titanium iridium silicide (TiIrSi<sub>2</sub>) in No. 26 by MS2 => E<sub>f</sub> -0.40 eV per atom
rhombohedral Se in R-3, at 6 GPa by LDA => cell volume per atom 20.8 Å^3/atom [measured: Se (R-3) at ambient pressure: volume 27.51 Å³/atom (diffraction)]